Simulation summary

r²SCAN+rVV10 shifted to the HSE06 gap predicts that OsNa2Cl6 (R-3, No. 148) has a refractive index at 589 nm (across c) of 2.00 and a refractive index at 589 nm (along c) of 1.97.
r²SCAN shifted to the HSE06 gap gives In2O3 (indium oxide) (R-3, No. 148) a refractive index at 589 nm (across c) of 2.07 and a refractive index at 589 nm (along c) of 2.00. Measurements on In2O3 (Ia-3) find a refractive index of 1.9985 (minimum-deviation prism) and a refractive index of 1.95 (at 1250 nm).